Simulation summary

With TASK, we obtain for orthorhombic Ba3O7Ti2 (No. 42) (at 7.5 GPa) a computed direct band gap of 2.827 eV.
Calculations on rhombohedral BBr2KMgO3Zn (No. 146) with GGA-PBEsol yield a computed direct band gap of 4.202 eV.
Calculations on CsCl-type barium monotelluride ((001) biaxial strain, ε∥ = -1.5%, ε⊥ = 0) with DD-RSH-CAM yield a computed direct band gap of 1.655 eV.
Calculations on anatase titania (No. 141) ((001) biaxial strain, ε∥ = +1.6%, ε⊥ = 0) with GGA-PBEsol yield a computed direct band gap of 2.319 eV. Experimentally, unstrained TiO2 (anatase, I41/amd) has a smallest direct gap of 3.98 eV (experiment quoted from earlier work).
With PBEsol+D3, we obtain for monoclinic In3P3S3Tl2 (No. 6) a computed direct band gap of 0.291 eV.
With HSE06@PBE, we obtain for orthorhombic AsB4P2Sb (No. 25) a computed direct band gap of 1.420 eV.
With r²SCANh, we obtain for LiNbO2 (P63/mmc) (-3% uniaxial strain along [11-20]) a computed direct band gap of 2.193 eV.
Calculations on monoclinic AsSb3Sn4Sr2 (No. 8) with N12-SX yield a computed direct band gap of 0.353 eV.
With BEEF-vdW, we obtain for GeS2 (I-42d) (at 6 GPa) a computed direct band gap of 2.490 eV.
Calculations on monoclinic Al4S3Se3 (No. 8) (-1% uniaxial deformation along [001]) with optB86b-vdW yield a computed direct band gap of 1.599 eV.
With HSEsol, we obtain for rhombohedral As3Ga2In2P (No. 160) (at 4 GPa) a computed direct band gap of 0.752 eV.
With HSE06, we obtain for tetragonal N4SiSnZn2 (No. 82) a computed direct band gap of 2.849 eV.